DFT results

| Compound | Space group | Case | Functional | Remark | Result | experiment |
|---|---|---|---|---|---|---|
| tetragonal double perovskite GaSr2SbO6 | - | - | DFT-r2SCAN | - | heat of formation -2.5 eV atom⁻¹ | - |
| ZnPbCs2O4 | #7 | - | DFT-r2SCAN | - | theoretical density 6.09 g/cm3; energy relative to competing phases 57 meV atom⁻¹; crystal binding energy relative to isolated atoms 3.49 eV atom⁻¹ | - |
| Cu15Sb4SiTe20 | #82 | - | DFT-r2SCAN | - | heat of formation -0.1 eV atom⁻¹ | - |
| Pb3Te4(01-15) slab | #166 | - | r²SCAN+rVV10 | - | work function φ 4.5 eV | - |
| In3Nb3Ta12N7(0001) slab | #162 | - | DFT-r2SCAN | - | surface energy γ 0.2 J m⁻² | - |
| SnB4O7 | Cc | - | DFT-r2SCAN | - | theoretical density 2.99 g/cm3; energy relative to competing phases 23 meV atom⁻¹; crystal binding energy relative to isolated atoms 6.34 eV atom⁻¹ | SnB4O7 (β, Pmn21): density = 4.44 g/cm³ (calculated from X-ray cell) |
| BaCr4S7 | P21/c | - | DFT-r2SCAN | - | heat of formation -1.3 eV atom⁻¹ | - |
| HfAlF7 | #62 | - | DFT-r2SCAN | - | V/N 12 Å^3/atom | - |
| VRu5Ir2 | Amm2 | (100) surface | DFT-r2SCAN | - | surface energy γ 2.8 J m⁻² | - |
| Fe2CoB | Pnma | - | DFT-r2SCAN | - | V/N 10 Å^3/atom | - |
| Li8NbO6 | P-1 | - | DFT-HSE06 | - | calculated E_gap 1.9 eV | - |
| norbergite-type Al3BO6 | - | - | r²SCAN+rVV10 | - | calculated E_gap 6.5 eV | - |
| NbHfO4 | #109 | - | DFT-r2SCAN | - | theoretical density 7.54 g/cm3; energy relative to competing phases 89 meV atom⁻¹; crystal binding energy relative to isolated atoms 7.24 eV atom⁻¹ | - |
| CuBiBr4 | #2 | - | DFT-HSE06 | - | calculated direct band gap 2.84 eV; calculated band gap with SOC 2.10 eV | - |
| Al12Ba3Se20 | #31 | - | DFT-r2SCAN | - | G 18 GPa; Young's modulus E 45 GPa | - |
| Ta2Sc7N7 | #139 | isolated O solute atom | DFT-r2SCAN | - | solution energy of O on the N site -7.07 eV; E_sol(O_N) at the solubility limit -0.06 eV; misfit volume of substitutional oxygen on the nitrogen sublattice -1.8 Å3 | - |
| Cd6Zr7TcB14O42 | #148 | - | DFT-r2SCAN | - | heat of formation -2.7 eV atom⁻¹ | - |
| Pt2Li | #164 | - | r²SCAN+D4 | - | theoretical density 15.43 g/cm3; energy relative to competing phases 143 meV atom⁻¹; DOS at the Fermi level 0.44 per eV per atom | - |
| Sc2YSr2O6 | #139 | - | DFT-r2SCAN | - | G 68 GPa; Young's modulus E 174 GPa | - |
| Ta8N13 | C2/m | - | DFT-r2SCAN | - | net magnetization 0.0 μB/atom | - |
| HfBa2S4 | #139 | - | r²SCAN+rVV10 | - | G 34 GPa; Young's modulus E 86 GPa | - |
| SrGeO3 | #206 | - | DFT-PBEsol | - | bulk modulus 116 GPa | SrGeO3 (Pm-3m): bulk modulus = 194 GPa (powder X-ray diffraction in a diamond anvil cell) |
| SrBaLiKH6(110) slab | #216 | - | DFT-r2SCAN | perhaps lowered by a distortion | surface energy γ 0.2 J m⁻² | - |
| Ruddlesden–Popper Sn2Ba3O7 | - | - | DFT-HSE06 | - | heat of formation -2.3 eV atom⁻¹ | - |
| Co2TiO6Te | #147 | - | r²SCAN+U+rVV10 | - | calculated direct band gap 2.56 eV | - |
| Ti2PSe2 | R-3m | (0001) surface | DFT-PBEsol | - | work function φ 5.4 eV | - |
| Cu16ZnGa6ZrB8S32 | P1 | - | r²SCANh | - | V/N 16 Å^3/atom | - |
| Ba5B3O9Br | #62 | - | r²SCAN+rVV10 | - | bulk modulus 55 GPa | - |
| Rh3Tm2Ge5(20-1) slab | #15 | - | DFT-r2SCAN | - | surface energy γ 1.1 J m⁻² | - |
| YSmO2Br2 | #51 | - | DFT-r2SCAN | - | heat of formation -3.2 eV atom⁻¹ | - |
| AlCuFe6C | #216 | - | DFT-r2SCAN | - | maximum local magnetic moment 2.44 μB; magnetization 1.69 T; spin polarization ratio at the Fermi energy (absolute value) 47 %; energetic preference for ferromagnetism over the lowest-lying alternative ordering 99 meV per magnetic atom | - |
| Cu4BaSi | #187 | - | DFT-r2SCAN | - | V/N 17 Å^3/atom | - |